Computed values

In experiments on HgTe (F-43m), a = 6.44 Å (sphalerite). Within PBE+D3, zinc blende mercury(II) telluride is found to have an a-axis lattice constant of 6.545 angstrom.
Measurements on Na2B8O13 (P21/c) find a volume of 10.70 Å³/atom (diffraction). Within r²SCAN, sodium octaborate (P2_1/c, no. 14) is found to have a mean atomic volume of 10 Å3/atom.